First-principles data

Q: What does PET-MAD-S 1.6 (machine-learned potential) give for GaLuO3 in R3?
A: The polycrystalline shear modulus in the Voigt-Reuss-Hill approximation is 65.27 GPa, the isotropic Young's modulus in the Voigt–Reuss–Hill (VRH) scheme is 171.5 GPa, the elastic tensor component C11 is 315.3 GPa, the elastic tensor component C12 is 126.2 GPa, the elastic tensor component C13 is 78.79 GPa and the elastic tensor component C33 is 219.1 GPa.

Task: estimate the r2SCAN result for B8 beryllium selenide.
Answer: polycrystalline shear modulus in the Voigt-Reuss-Hill approximation 19.78 GPa, isotropic Young's modulus in the Voigt–Reuss–Hill (VRH) scheme 55.42 GPa, energy relative to zinc blende 566.9 meV per atom and ν_VRH 0.401

Task: estimate the PET-OMat-S (machine-learned potential) result for rutile hafnium(IV) oxide.
Answer: polycrystalline shear modulus in the Voigt-Reuss-Hill approximation 100.1 GPa, isotropic Young's modulus in the Voigt–Reuss–Hill (VRH) scheme 259.2 GPa, elastic tensor component C11 260.7 GPa, elastic tensor component C12 188.6 GPa, elastic tensor component C13 141.6 GPa and elastic tensor component C33 464.9 GPa
In experiments on HfO2 (P21/c), the shear modulus is 109.2 GPa (powder, sonic resonance at room temperature) and the Young's modulus is 283.6 GPa (powder, sonic resonance at room temperature).

Task: estimate the PET-OMat-S+D3(BJ) (machine-learned potential) result for Ga8Te2Se3S3 in Cm.
Answer: polycrystalline shear modulus in the Voigt-Reuss-Hill approximation 15.87 GPa, isotropic Young's modulus in the Voigt–Reuss–Hill (VRH) scheme 40.30 GPa and ν_VRH 0.270

Task: estimate the rigid-ion Morse (force field) result for Ba3Ti2SnO9 in Amm2 (remark: doubtful).
Answer: polycrystalline shear modulus in the Voigt-Reuss-Hill approximation 89.34 GPa, isotropic Young's modulus in the Voigt–Reuss–Hill (VRH) scheme 225.9 GPa, ν_VRH 0.264, longitudinal wave velocity of the polycrystalline aggregate 6.573 km/s, vt (polycrystal) 3.721 km/s and θD from the mean sound velocity 521.0 K

Task: estimate the GFN1-xTB (tight binding) result for SiSn in R-3m.
Answer: polycrystalline shear modulus in the Voigt-Reuss-Hill approximation 15.79 GPa, isotropic Young's modulus in the Voigt–Reuss–Hill (VRH) scheme 43.07 GPa, elastic tensor component C11 69.79 GPa, elastic tensor component C12 42.27 GPa, elastic tensor component C13 36.63 GPa and elastic tensor component C33 109.6 GPa

Task: estimate the PBEsol result for BaSrHfSnO6 in P42/mmc.
Answer: polycrystalline shear modulus in the Voigt-Reuss-Hill approximation 100.5 GPa, isotropic Young's modulus in the Voigt–Reuss–Hill (VRH) scheme 250.6 GPa and total energy with respect to the F-43m-ordered phase 5.877 meV per atom

Q: What does PET-OMat-S (machine-learned potential) give for Al6InN7 in R-3m?
A: The polycrystalline shear modulus in the Voigt-Reuss-Hill approximation is 165.2 GPa, the isotropic Young's modulus in the Voigt–Reuss–Hill (VRH) scheme is 404.9 GPa, the elastic tensor component C11 is 518.2 GPa, the elastic tensor component C12 is 158.1 GPa, the elastic tensor component C13 is 78.01 GPa and the elastic tensor component C33 is 546.7 GPa.

Task: estimate the r2SCAN result for CsTlPtCl3Br3 in R3m.
Answer: polycrystalline shear modulus in the Voigt-Reuss-Hill approximation 6.91 GPa, isotropic Young's modulus in the Voigt–Reuss–Hill (VRH) scheme 17.58 GPa, elastic tensor component C11 23.06 GPa, elastic tensor component C12 8.04 GPa and elastic tensor component C13 6.52 GPa

Q: What does GFN1-xTB (tight binding) give for In3Ga2AlN6 in P3m1?
A: The polycrystalline shear modulus in the Voigt-Reuss-Hill approximation is 36.30 GPa, the isotropic Young's modulus in the Voigt–Reuss–Hill (VRH) scheme is 95.51 GPa, the elastic tensor component C11 is 133.8 GPa, the elastic tensor component C12 is 59.68 GPa, the elastic tensor component C13 is 56.34 GPa and the elastic tensor component C33 is 166.8 GPa.

Q: What does SevenNet-l3i5 (machine-learned potential) give for MgInCH in P4/mmm?
A: The polycrystalline shear modulus in the Voigt-Reuss-Hill approximation is 32.04 GPa, the isotropic Young's modulus in the Voigt–Reuss–Hill (VRH) scheme is 83.35 GPa, the elastic tensor component C11 is 121.9 GPa, the elastic tensor component C12 is 7.53 GPa, the elastic tensor component C13 is 52.50 GPa and the elastic tensor component C33 is 211.0 GPa.

Task: estimate the PBE+D3(BJ) result for 1T-hafnium(IV) selenide.
Answer: polycrystalline shear modulus in the Voigt-Reuss-Hill approximation 27.18 GPa, isotropic Young's modulus in the Voigt–Reuss–Hill (VRH) scheme 65.43 GPa, elastic tensor component C11 120.3 GPa, elastic tensor component C12 23.58 GPa and elastic tensor component C13 8.94 GPa

Q: What does PET-OMat-S (machine-learned potential) give for HfC in Fm-3m (on the lattice of HfN)?
A: The polycrystalline shear modulus in the Voigt-Reuss-Hill approximation is 207.2 GPa, the isotropic Young's modulus in the Voigt–Reuss–Hill (VRH) scheme is 509.5 GPa, the elastic tensor component C11 is 675.4 GPa, the elastic tensor component C12 is 133.0 GPa, the elastic tensor component C44 is 172.9 GPa and the ν_VRH is 0.229.
As measured, unstrained HfC (B1 NaCl, Fm-3m) has a shear modulus of 195 GPa (298 K), a C12 of 114 GPa (298 K) and a C44 of 180 GPa (298 K). As measured, unstrained HfC (Fm-3m) has a C11 of 500 GPa. As measured, unstrained HfC (NaCl type, Fm-3m) has a Young's modulus of 424.4 GPa (298 K, sample density 11.94 g/cm3, not fully dense). As measured, unstrained HfC (cubic, Fm-3m) has a Poisson's ratio of 0.18.

Q: What does PET-OMat-S (machine-learned potential) give for InBPAs in Pmm2?
A: The polycrystalline shear modulus in the Voigt-Reuss-Hill approximation is 25.28 GPa, the isotropic Young's modulus in the Voigt–Reuss–Hill (VRH) scheme is 68.67 GPa, the ν_VRH is 0.358, the empirical Vickers hardness estimate is 3.817 GPa, the longitudinal wave velocity of the polycrystalline aggregate is 4.797 km/s and the vt (polycrystal) is 2.253 km/s.

Q: What does SevenNet-l3i5 (machine-learned potential) give for PbSO4 in Pmn21?
A: The polycrystalline shear modulus in the Voigt-Reuss-Hill approximation is 16.81 GPa, the isotropic Young's modulus in the Voigt–Reuss–Hill (VRH) scheme is 42.15 GPa, the ν_VRH is 0.254, the longitudinal wave velocity of the polycrystalline aggregate is 3.096 km/s, the vt (polycrystal) is 1.779 km/s and the θD from the mean sound velocity is 234.4 K.

Q: What does MACE-MPA-0 (machine-learned potential) give for Sc2GeSiO7 in Cm?
A: The polycrystalline shear modulus in the Voigt-Reuss-Hill approximation is 59.84 GPa and the isotropic Young's modulus in the Voigt–Reuss–Hill (VRH) scheme is 158.2 GPa.